1. C15 Al$_{2}$Ca: PET-OMAD-S (machine-learned potential) (remark: without LO-TO splitting) highest Γ-point phonon frequency 348 cm-1
2. InRbSe$_{2}$ (R$\bar{3}$m): PBEsol (remark: without LO-TO splitting) highest Γ-point phonon frequency 185 cm-1
3. 2H-SiC (P63mc), at 3 GPa: GFN1-xTB (tight binding) (remark: without LO-TO splitting) highest Γ-point phonon frequency 728 cm-1 [lab value: SiC (3-layer polytype, F-43m) at ambient pressure: highest zone-centre phonon = 795 cm⁻¹ (Raman)]
4. B2 AlRu, under 2.5 GPa: PBEsol (remark: without LO-TO splitting) highest Γ-point phonon frequency 329 cm-1
5. NbRuRhAl (P4mm): PBEsol (remark: without LO-TO splitting) highest Γ-point phonon frequency 349 cm-1
6. diamond (C), under 4 GPa: PBEsol (remark: without LO-TO splitting) highest Γ-point phonon frequency 1321 cm-1 [lab value: C (diamond, Fd-3m) at ambient pressure: highest zone-centre phonon = 1331 cm⁻¹ (Raman)]
7. Pb$_{2}$S$_{2}$SeSn (I4/mmm), -0.75% isotropic strain within the (001) plane: PBEsol (remark: without LO-TO splitting) highest Γ-point phonon frequency 162 cm-1
8. rock-salt NTi (Fm$\bar{3}$m): PBEsol (remark: without LO-TO splitting) highest Γ-point phonon frequency 536 cm-1
9. ordered Ta$_{0.5}$Nb$_{0.5}$Mo (Cmm2): r2SCAN (remark: without LO-TO splitting) highest Γ-point phonon frequency 240 cm-1
10. Si2GeSn (Pmm2), +1.5% biaxial strain in the (001) plane: PET-OMAD-S (machine-learned potential) (remark: without LO-TO splitting) highest Γ-point phonon frequency 437 cm-1
11. B3 BeSe, +1.5% axial strain in the [111] direction: PBEsol (remark: without LO-TO splitting) highest Γ-point phonon frequency 506 cm-1 [lab value: BeSe (F-43m): highest zone-centre phonon = 501 cm⁻¹ (film, Raman scattering)]
12. InAl2P2As (I-4m2), -1.5% biaxial strain in the (001) plane: PBEsol (remark: without LO-TO splitting) highest Γ-point phonon frequency 430 cm-1
13. ordered Ge$_{0.25}$Si$_{0.75}$ (P$\bar{4}$m2): PBEsol (remark: without LO-TO splitting) highest Γ-point phonon frequency 487 cm-1 [lab value: Ge0.25Si0.75 (diamond-type random alloy, Fd-3m): highest zone-centre phonon = 502 cm⁻¹ (film, 300 K, Raman scattering)]
14. WC-type HfS: LDA (remark: without LO-TO splitting) highest Γ-point phonon frequency 330 cm-1
15. calcite-type BO$_{3}$Sc (R$\bar{3}$c): PBEsol (remark: without LO-TO splitting) highest Γ-point phonon frequency 1216 cm-1
16. O$_{4}$SiTi (I$\bar{4}$m2): PBE (remark: without LO-TO splitting) highest Γ-point phonon frequency 1045 cm-1
17. B1 MgO, under 1.5 GPa: PBE (remark: without LO-TO splitting) highest Γ-point phonon frequency 383 cm-1 [lab value: MgO (rocksalt, Fm-3m) at ambient pressure: highest zone-centre phonon = 396 cm⁻¹ (single crystal, 300 K, infrared spectroscopic ellipsometry)]
18. BaMg$_{2}$Sb$_{2}$ (P$\bar{3}$m1): PBEsol (remark: without LO-TO splitting) highest Γ-point phonon frequency 237 cm-1
19. pyrite-type As$_{2}$Pd: PBEsol (remark: without LO-TO splitting) highest Γ-point phonon frequency 260 cm-1
20. AlGa$_{2}$P$_{3}$ (I$\bar{4}$m2): PBEsol (remark: without LO-TO splitting) highest Γ-point phonon frequency 445 cm-1
21. hcp Sc (P63/mmc): PBEsol (remark: without LO-TO splitting) highest Γ-point phonon frequency 235 cm-1 [lab value: highest zone-centre phonon = 230.5 cm⁻¹ (inelastic neutron scattering)]
22. half-Heusler LiPZn: optB88-vdW (remark: without LO-TO splitting) highest Γ-point phonon frequency 354 cm-1 [lab value: highest zone-centre phonon = 363 cm⁻¹ (Raman scattering)]
23. CoNiSn$_{2}$ (P4/mmm): r2SCAN (remark: without LO-TO splitting) highest Γ-point phonon frequency 187 cm-1
24. ZrTiW2N4 (I-4m2): PET-MAD-S 1.6 (machine-learned potential) (remark: without LO-TO splitting) highest Γ-point phonon frequency 543 cm-1
25. ordered MoGe$_{0.5}$Si$_{1.5}$ (P4mm): PBEsol (remark: without LO-TO splitting) highest Γ-point phonon frequency 425 cm-1
26. Ca$_{2}$MgPd$_{2}$ (Immm): PET-OMAD-S (machine-learned potential) (remark: without LO-TO splitting) highest Γ-point phonon frequency 287 cm-1
27. B2 MgAg (Pm-3m): PBEsol (remark: without LO-TO splitting) highest Γ-point phonon frequency 209 cm-1
28. Ga (Cmce): MACE-MPA-0 (machine-learned potential) (remark: without LO-TO splitting) highest Γ-point phonon frequency 197 cm-1 [lab value: highest zone-centre phonon = 246 cm⁻¹ (Raman scattering)]
29. LaLiSi (P6$_{3}$/mmc): PET-OMAD-S (machine-learned potential) (remark: without LO-TO splitting) highest Γ-point phonon frequency 407 cm-1
30. fluorite-type CoSi$_{2}$ (Fm$\bar{3}$m), +1.5% axial strain in the [001] direction: PBE+rVV10L (remark: without LO-TO splitting) highest Γ-point phonon frequency 334 cm-1
31. GeSiW (I4mm): SevenNet-l3i5 (machine-learned potential) (remark: without LO-TO splitting) highest Γ-point phonon frequency 411 cm-1
32. antiperovskite NSbSr$_{3}$: LDA (remark: without LO-TO splitting) highest Γ-point phonon frequency 252 cm-1